GGA-PBE predicts that niobium(III) nitride [I4_1md, #109] (-1.5% (001) biaxial strain) has an atomic volume of 10.7 Å^3/atom. When unstrained NbN (Fm-3m) is measured, the volume is 10.52 Å³/atom (diffraction).
PET-OMat-S (machine-learned potential) gives ordered Hf0.5Ti0.5Mo0.5W0.5O4 [Pmmm, #47] (+2% (100) biaxial strain) (remark: doubtful: it relaxed to a cell whose proportions differ from the given one's by over 8%) an atomic volume of 12.3 Å^3/atom.
revTPSS gives HfZr2TiSe8 [R3m] (at 6 GPa) an atomic volume of 19.7 Å^3/atom.
r²SCAN gives β-nickel monoaluminide (under 5 GPa pressure) an atomic volume of 11.4 Å^3/atom. In the lab, NiAl (Pm-3m) at ambient pressure shows a volume of 11.96 Å³/atom (diffraction).